Computed values

Formula & Symmetry & Case & Method & Remark & Result & experiment \\
\hline
CoPtO2 delafossite & - & - & DFT-LDA & doubtful & average DOS within approximately ±0.2 eV of the Fermi level 0.155 states/eV per atom; average vF 6.595 10⁵ m/s & - \\
FeNi2O3 & P-3m1 & +1.6% biaxial strain in the (10-10) plane, other dimensions held & DFT (PBE) & not the ground state & average DOS within approximately ±0.2 eV of the Fermi level 0.748 states/eV per atom; spin polarisation near the Fermi level -67.33 %; largest single-site spin moment (m_max) 3.681 Bohr magnetons & - \\
ZrMoN2 & P-3m1 & on the lattice of TiMoN2 & TPSS & - & average DOS within approximately ±0.2 eV of the Fermi level 0.281 states/eV per atom; average vF 3.880 10⁵ m/s & - \\
AgInSn & Cm & on the lattice of CuInSn & DFT-LDA & - & average DOS within approximately ±0.2 eV of the Fermi level 0.314 states/eV per atom; average vF 11.65 10⁵ m/s & - \\
Si4C3Ge & P3m1, #156 & - & LAK & - & average DOS within approximately ±0.2 eV of the Fermi level 0.172 states/eV per atom & - \\
MoN (molybdenum nitride) & P6_3/mmc, #194 & - & DFT (PBEsol) & - & average DOS within approximately ±0.2 eV of the Fermi level 0.381 states/eV per atom; shear modulus (VRH average) 232.8 GPa; Young's modulus (Voigt–Reuss–Hill average) 580.6 GPa; energy difference ΔE with respect to the P63mc phase 10.65 meV atom⁻¹; VRH Poisson's ratio 0.247; longitudinal acoustic velocity (polycrystalline average) 8.630 km s⁻¹ & MoN (P63mc): shear modulus = 190 GPa (ultrasonic sound velocities) \\
ordered Ge0.5Si1.5C3 & Cm, #8 & +1.2% (010) biaxial strain & DFT (r2SCAN) & - & average DOS within approximately ±0.2 eV of the Fermi level 0.121 states/eV per atom; energy relative to the unstrained structure 2.604 meV atom⁻¹; average in-plane stress (tensile positive) 3.618 GPa & - \\
hexagonal NbSi2 & - & - & DFT (r2SCAN) & - & average DOS within approximately ±0.2 eV of the Fermi level 0.351 states/eV per atom & - \\
Sr2ZrNbO6 (strontium zirconium niobium oxide) & P4/mmm, #123 & at p = 8 GPa & DFT (PBE) & - & average DOS within approximately ±0.2 eV of the Fermi level 0.214 states/eV per atom & - \\
Ni2Pd2GeSi3 & Pm, #6 & -1.5% (001) biaxial strain & LAK & - & average DOS within approximately ±0.2 eV of the Fermi level 0.323 states/eV per atom & - \\
ZrHf2Nb2N5 & R3m & - & r²SCAN+rVV10 & - & average DOS within approximately ±0.2 eV of the Fermi level 0.348 states/eV per atom & - \\
ZrMoGeSi3 & Amm2 & -2.25% uniaxial strain along [100] & DFT-LDA & - & average DOS within approximately ±0.2 eV of the Fermi level 0.395 states/eV per atom & - \\
BaSrPb2O6 (barium strontium lead oxide) & P4/mmm, #123 & - & DFT (r2SCAN) & doubtful & average DOS within approximately ±0.2 eV of the Fermi level 0.076 states/eV per atom & - \\
MoNiSi2 (molybdenum nickel silicide) & P4/mmm, #123 & - & DFT (PBEsol) & - & average DOS within approximately ±0.2 eV of the Fermi level 0.374 states/eV per atom; average vF 5.079 10⁵ m/s & - \\
ordered Ni3Ga0.5Al0.5 & P4/mmm, #123 & -3% (001) biaxial strain & DFT (PBEsol) & - & average DOS within approximately ±0.2 eV of the Fermi level 0.967 states/eV per atom; spin polarisation near the Fermi level -31.74 %; largest single-site spin moment (m_max) 0.188 Bohr magnetons; energy relative to the unstrained structure 16.07 meV atom⁻¹; average in-plane stress (tensile positive) -8.128 GPa & - \\
Ir-Co-Ni compound Ir2Co5Ni & C2/m, #12 & uniaxial [100] strain of +1.6% & DFT (PBEsol) & - & average DOS within approximately ±0.2 eV of the Fermi level 1.271 states/eV per atom; spin polarisation near the Fermi level -31.92 %; largest single-site spin moment (m_max) 1.775 Bohr magnetons; energy relative to the unstrained structure 3.277 meV atom⁻¹; applied uniaxial stress (σ > 0 for tension) 5.628 GPa & - \\
ordered Hg0.5Zn0.5S & R-3m, #166 & - & DFT (PBEsol) & - & average DOS within approximately ±0.2 eV of the Fermi level 0.306 states/eV per atom; average vF 4.232 10⁵ m/s & - \\
TiZrS2Se2 & Pm, #6 & +2.4% (100) biaxial strain & DFT (PBEsol) & doubtful & average DOS within approximately ±0.2 eV of the Fermi level 0.114 states/eV per atom & - \\
W-Ag compound WAg & Cmmm, #65 & at p = 7.5 GPa & DFT (r2SCAN) & - & average DOS within approximately ±0.2 eV of the Fermi level 0.624 states/eV per atom; average vF 5.952 10⁵ m/s & - \\
CuCoGeSi & Pmc2_1, #26 & - & r²SCAN+rVV10 & - & average DOS within approximately ±0.2 eV of the Fermi level 0.292 states/eV per atom & - \\
HfW2N3 (hafnium tungsten nitride) & P-3m1, #164 & - & SCAN & - & average DOS within approximately ±0.2 eV of the Fermi level 0.389 states/eV per atom & - \\
NaIn & Pm-3m & - & MS2 & - & average DOS within approximately ±0.2 eV of the Fermi level 0.510 states/eV per atom; average vF 10.53 10⁵ m/s & - \\
Ru-Rh-Ag compound RuRhAg2 & P4/mmm, #123 & - & DFT (PBE) & - & average DOS within approximately ±0.2 eV of the Fermi level 1.778 states/eV per atom; average vF 2.418 10⁵ m/s & - \\
rock-salt BiSc & - & - & rev-vdW-DF2 & - & average DOS within approximately ±0.2 eV of the Fermi level 0.199 states/eV per atom; average vF 6.185 10⁵ m/s & - \\